Simulation summary

| crystal | symmetry | functional | volume [Å³/atom] | lab value |
|---|---|---|---|---|
| CaCeF6 | Fm-3m, cubic | r²SCAN | 22 | - |
| RhTeCl | P3m1 | r²SCAN+rVV10 | 23 | - |
| Hg | P63/mmc, hexagonal | GGA-PBE | 31 | Hg (P21/c): volume 45.13 Å³/atom (diffraction) |
| K2CoMnS4 | C2, monoclinic | r²SCAN | 24 | - |